compound  space group  experimental value  theory  remark  result
LiBiSn3Te5  R3m, #160  -  HSE06  -  calculated least direct gap 0.51 eV; density 6.39 g/cm³; energy above competing phases 14 meV/atom
defect chalcopyrite CdAl2Te4  -  -  HSE06  -  calculated least direct gap 2.58 eV
BaY2PdO5  P4/mbm, #127  -  HSE06  -  calculated least direct gap 4.06 eV
YbPSe3  R-3, #148  -  HSE06  -  calculated least direct gap 1.39 eV
Sc2VO5  P1, #1  -  HSE06  -  calculated least direct gap 1.48 eV
HgCdO2  C2/m, #12  -  r²SCANh  -  calculated least direct gap 1.80 eV; density 8.95 g/cm³; energy above competing phases -17 meV/atom
Cu2MoO5  C2/m  -  HSE06  -  calculated least direct gap 3.23 eV; calculated band gap with spin-orbit coupling 3.10 eV
K3Ag(SCN)4  P2_1/c, #14  -  HSE06  -  calculated least direct gap 4.83 eV
Tl2DyCl5  Pnma, #62  -  HSE06  4f levels left out  calculated least direct gap 4.48 eV; calculated band gap with spin-orbit coupling 4.17 eV
thallium gallium diselenide  I4/mcm, #140  -  HSE06  -  calculated least direct gap 0.93 eV
indium dibromide  Pnna, #52  density = 4.22 g/cm³ (orthorhombic, 298 K)  r²SCANh  -  calculated least direct gap 3.23 eV; calculated band gap with spin-orbit coupling 3.22 eV; density 4.17 g/cm³; energy above competing phases 16 meV/atom
SrMg2N2  P-3m1, #164  -  HSE06  -  calculated least direct gap 2.91 eV; calculated band gap with spin-orbit coupling 2.90 eV
zincblende cadmium telluride  F-43m, #216  band gap = 1.44 eV (cubic, direct), band gap = 1.5 eV (sphalerite, at Γ), density = 5.86 g/cm³ (300 K)  r²SCANh  -  calculated least direct gap 1.65 eV; calculated band gap with spin-orbit coupling 1.37 eV; density 5.66 g/cm³; energy above competing phases -357 meV/atom
AgHg2AlTe4  I-4, #82  -  HSE06  -  calculated least direct gap 0.92 eV
B1 cadmium sulfide  -  CdS (P63mc): band gap = 2.45 eV (298 K); CdS (greenockite, P63mc): density = 4.8 g/cm³ (specific gravity of mineral)  HSE06  -  calculated least direct gap 2.77 eV; density 5.92 g/cm³; energy above competing phases 136 meV/atom
Ca2BiF  P2_1/c, #14  -  HSE06  -  calculated least direct gap 1.47 eV; density 4.82 g/cm³; energy above competing phases 24 meV/atom
stannite Cu2HgGeTe4  I-42m, #121  density = 6.743 g/cm³ (tetragonal, calculated from X-ray cell)  HSEsol  -  calculated least direct gap 0.44 eV; density 6.81 g/cm³; energy above competing phases -14 meV/atom
NaGdSe2  R-3m, #166  -  HSE06  -  calculated least direct gap 2.71 eV
SrZn2O3  Immm, #71  -  r²SCAN0  -  calculated least direct gap 4.84 eV; density 6.09 g/cm³; energy above competing phases 31 meV/atom
α-lithium aluminate  -  -  HSE06  -  calculated least direct gap 8.53 eV
MgZn3Te4  I-42m, #121  MgZn3Te4 (alloy, F-43m): band gap = 2.4 eV (UV-vis-NIR transmittance)  HSE06  -  calculated least direct gap 2.46 eV
Ca4MnTiO8  Cmmm  -  r²SCAN+U  -  calculated least direct gap 2.40 eV
AgIn3P2Se2  P-4m2, #115  -  HSE06  -  calculated least direct gap 0.94 eV
Ga3AlP4  I-42m  -  HSE06  -  calculated least direct gap 2.29 eV
Li2CdO2  P-3m1, #164  -  HSE06  -  calculated least direct gap 3.94 eV; density 5.22 g/cm³; energy above competing phases -1 meV/atom
wurtz-stannite Cu2CdSiSe4  -  -  HSE06  -  calculated least direct gap 1.57 eV
Sr4Nb2O9  P2_1/c, #14  -  HSE06  -  calculated least direct gap 4.92 eV; calculated band gap with spin-orbit coupling 4.85 eV; density 5.23 g/cm³; energy above competing phases 17 meV/atom
sodium zinc orthosilicate  Pc, #7  density = 3.4 g/cm³ (single crystal)  HSE06  -  calculated least direct gap 5.23 eV; density 3.35 g/cm³; energy above competing phases -25 meV/atom
Mg2Zn3SeS4  I-4m2, #119  -  HSE06  -  calculated least direct gap 3.53 eV
SrZnO2  Pmc21  SrZnO2 (Pnma): band gap = 3.95 eV (nanostructure, optical absorption edge)  HSE06  -  calculated least direct gap 3.05 eV; density 5.21 g/cm³; energy above competing phases 48 meV/atom
Cu2GaBS4  I-4, #82  -  HSE06  -  calculated least direct gap 3.05 eV
chalcopyrite MgSiAs2  I-42d  band gap = 1.83 eV  HSE06  -  calculated least direct gap 1.81 eV; calculated band gap with spin-orbit coupling 1.76 eV